Computed values

When ScFe2 (P63/mmc) is measured, the net moment is 0.773 μB/atom (at 4 K, from magnetisation isotherms, on a powder). GGA-PBE predicts that MgCu2-type ScFe₂ has a net magnetic moment of 0.90 μB/atom. GGA-PBE predicts that MnBO₄ in I4̄ has a net magnetic moment of 0.33 μB/atom.